First-principles data

AgAlTeS in Cc by HSEsol => V/N 24.9 A^3/atom
Nd2HgO4 in C2/m, #12 by r2SCAN+rVV10 => V/N 16.5 A^3/atom
MgGa2Se2S2 in R-3m, #166 by HSE06+D3 => V/N 21.7 A^3/atom
Dy3Pt5Ga6 in Immm by r²SCAN => V/N 17.7 A^3/atom
Ag2TeI4 in C2/m, #12 by r2SCAN+rVV10 => V/N 37.1 A^3/atom
Ba2In2Se5 in Pbca, #61 by r²SCAN => V/N 31.6 A^3/atom [experiment: volume 30.57 Å³/atom (diffraction)]
fluorosulfuryl azide in P212121, #19 by r2SCAN+rVV10 => V/N 14.3 A^3/atom
Sm5Zn in Cmcm, #63 by r²SCAN => V/N 30.7 A^3/atom